Simulation summary

- Sc7InN8 in C2/m: r²SCAN+D3(BJ)-ATM volume 11 Å³ per atom
- Mg2SSe in P3m1, at 1 GPa: PBE volume 24 Å³ per atom
- Sn₂PbBaO₆ in P4/mmm, +0.5% uniaxial strain along [001]: PBE volume 14 Å³ per atom
- Ni₄Co₂FeMn in C2/m, -1.2% uniaxial strain along [001]: PET-OMat-S (machine-learned potential) volume 11 Å³ per atom
- marcasite-type ruthenium diarsenide in Pnnm, +2.4% biaxial strain in the (001) plane: MS2 volume 17 Å³ per atom; vs lab value: unstrained RuAs2 (Pnnm): volume 16.61 Å³/atom (diffraction)
- AlInNSb in P3m1: PET-OMat-S (machine-learned potential) volume 22 Å³ per atom
- Ba2Ti2Fe2As4O in I4/mmm: CHGNet 0.3.0 (machine-learned potential) volume 20 Å³ per atom; vs lab value: volume 20.16 Å³/atom (298 K, diffraction)
- NbMo3Te8 in P-6m2: rev-vdW-DF2 volume 26 Å³ per atom
- AgAl3 in C2/m, +1.6% biaxial strain in the (001) plane: PBEsol volume 17 Å³ per atom
- AuRbO₂ in Cmcm, +0.8% biaxial strain in the (001) plane: PBEsol volume 22 Å³ per atom; vs lab value: unstrained AuRbO2 (Cmcm): volume 20.89 Å³/atom (diffraction)
- alpha-lithia: r²SCAN+D3(BJ) volume 8 Å³ per atom; vs lab value: volume 8.22 Å³/atom (diffraction)
- magnesium germanium nitride in R3̄m, +2% biaxial strain in the (0001) plane: MACE-MPA-0+D3(BJ) (machine-learned potential) volume 10 Å³ per atom